DFT results

Zn(OH)₂·H₂O (10-10) (space group P31c) / r2SCAN meta-GGA / E_vac − E_VBM 6.80 eV
BiIO₇S (space group P2₁/c) / DD-r2SCANH with spin-orbit coupling / computed VBM–CBM gap 5.04 eV
Ba₆HgMn₄O₁₅ (space group R32) / r2SCAN+U / maximum on-site magnetic moment 2.55 μB / saturation magnetisation μ_0M_s 0.00 T / energy change from FM to the most stable non-FM ordering -35 meV per magnetic atom
MgHf2Ir4Cd (space group I41/amd) / DFT (PBEsol) / theoretical density 16.30 g/cm3 / decomposition energy (negative if stable) 61 meV per atom / density of states at the Fermi energy 0.11 per eV per atom
HN₃Na (space group P1) / HSEsol / computed minimum vertical gap between the valence and conduction bands 4.52 eV / theoretical density 1.74 g/cm3 / decomposition energy (negative if stable) 41 meV per atom
Ba₂Zn (space group I4/mmm) / rev-vdW-DF2 / average volume per atom 41.4 Å^3/atom
FeNi₅ (space group Cmmm) / r2SCAN meta-GGA / magnetization M 1.11 Bohr magnetons per atom
HfW2O8 (space group C2/c) / r2SCANh / average volume per atom 13.0 Å^3/atom
Ba₂F₂₄Ga₄Mg₇Rb₂ (space group P-3m1) / r2SCAN+rVV10, quasi-harmonic to first order / constant-volume thermal pressure coefficient at 300 K from the r2SCAN functional 1.31 MPa/K / r2SCAN-calculated mean Grüneisen constant at 300 K 0.52
MgAl2SiAs4 (space group Pmc21) / Boltzmann equation in r2SCAN / fraction of the phonon thermal conductivity carried by interband tunneling at 300 K (r2SCAN BTE) 0.70 % / max/min LTC anisotropy at 300 K (DFT-r2SCAN + BTE) 1.03 / r2SCAN BTE phonon thermal conductivity κph in the direction of poorest heat conduction at 300 K 23.78 W/mK / mean relative phonon linewidth at 300 K (BTE, r2SCAN) 0.44 % / lattice thermal conductivity (κxx + κyy + κzz)/3 at 300 K in r2SCAN 24.2 W/mK
Al₃Te₅Tl (space group P2₁3) / r2SCAN meta-GGA / elastic shear modulus 17 GPa / elastic modulus 43 GPa
NiO₂ (space group Pbcn) / r2SCAN+U+rVV10 / average volume per atom 8.8 Å^3/atom
CeO₈SrV₂ (space group P2₁/c) / r2SCAN+U / theoretical density 4.72 g/cm3 / decomposition energy (negative if stable) 22 meV per atom
Cu₂O₄PtZn (space group Cmmm) / r2SCAN+U / formation energy -0.96 eV/atom
KO₃Ta (space group Pm-3m), temperature: 300 / HSE06 hybrid DFT / lattice thermal cond. κ_latt ∥ c (T = 300 K, HSE06, Boltzmann eq.) 6.43 W/mK [experiment: thermal conductivity 13.1 W/(m K) (300 K)]
half-Heusler CoNbSb / r2SCAN meta-GGA / magnetization M 0.33 Bohr magnetons per atom
O₄SSi (space group P2₁/c) / HSE06 hybrid DFT / computed minimum vertical gap between the valence and conduction bands 6.81 eV
AuCaO₆Pt₂ (space group Cmmm) / r2SCAN meta-GGA / magnetization M 0.00 Bohr magnetons per atom
RhCu3Be4 (space group Im-3m) / r2SCAN meta-GGA / elastic shear modulus 76 GPa / elastic modulus 198 GPa
FeNi₂ (space group Immm) / r2SCAN meta-GGA / elastic shear modulus 85 GPa / elastic modulus 225 GPa
In₂O₃ (0 0 1) (space group C2/m) / r2SCAN meta-GGA / E_surf 0.89 J m⁻²
Bi₂S₃ (space group P-3m1) / r2SCAN+D4 / magnetization M 0.00 Bohr magnetons per atom
Cu₃Mg₂O₆Sb (space group R-3c) / HSE06 hybrid DFT / computed minimum vertical gap between the valence and conduction bands 2.53 eV / theoretical density 5.30 g/cm3 / decomposition energy (negative if stable) -46 meV per atom
famatinite Cu₃S₄Sb / r2SCAN meta-GGA / theoretical density 4.72 g/cm3 / decomposition energy (negative if stable) 15 meV per atom / E_coh per atom 3.57 eV/atom / density of states at the Fermi energy 0.12 per eV per atom [experiment: density 4.687 g/cm³ (famatinite, 299 K, X-ray density)]
HMoNaO₅Zn (space group Pnma) / r2SCAN+rVV10 / bulk modulus K 66 GPa
ScPtAl (space group Cmcm) / BEEF-vdW / theoretical density 8.31 g/cm3 / density of states at the Fermi energy 0.44 per eV per atom
rutile-type CrO₂, double counting: following, bands: r2scan, kelvin: 600 / r2SCAN+DMFT at 600 K, paramagnetic, with an assumed rate for phonons / DMFT-calculated specific electrical resistance at 600 K 539 μΩ-cm / DFT+DMFT thermopower S(600 K) 13 uV/K
Bi₂Sb₂Sn (space group P-3m1) / r2SCAN meta-GGA / average volume per atom 31.7 Å^3/atom
AgAlHg₂Te₄ (space group I-42m) / G0W0 with spin-orbit coupling / computed VBM–CBM gap 0.78 eV
Ga₁₂K₄P₁₀Zn (space group I-43m), temperature: 600, bands: hse06, carriers: electrons, doping: 19 / AMSET without the carriers' screening of phonons (r2SCAN's bands fitted to HSE06's, with spin-orbit coupling) / thermoelectric power from AMSET for 10¹⁹ electrons/cm³ at 600 K -362 uV/K / AMSET-calculated power factor (PF) at 600 K, maximised over electron concentration 37.3 μW/(cm K²) / peak n-type thermoelectric power factor S²σ at 600 K along the most favorable axis, from AMSET 37.3 μW/(cm K²) / ratio of the maximum n-type power factor along the best axis to the worst-axis power factor at the same carrier concentration (AMSET, 600 K) 1.0 / zT_max (n-type, 600 K, assumed κ_lat) 1.02
La₂O₉Se₃ (space group P-1), temperature: 300 / HSE06 hybrid DFT / lattice thermal conductivity (LTC) along the highest-LTC direction, HSE06-BTE, 300 K 1.26 W/mK / isotopically pure mean κL at 300 K (HSE06, BTE) 1.04 W/mK / HSE06-BTE ratio of four-phonon to total scattering for heat-conducting modes at T = 300 K 20.1 % / phonon MFP at 50% of cumulative κL at 300 K from the HSE06 Boltzmann transport equation 10.5 nm / κ_lat (a axis, 300 K, HSE06 BTE) 0.98 W/mK / bb component of the lattice thermal conductivity tensor at 300 K (BTE with HSE06 force constants) 1.11 W/mK
CN₂Sc₂Ti (space group P-3m1) / r2SCAN meta-GGA / theoretical density 4.44 g/cm3 / E_coh per atom 6.50 eV/atom / density of states at the Fermi energy 0.29 per eV per atom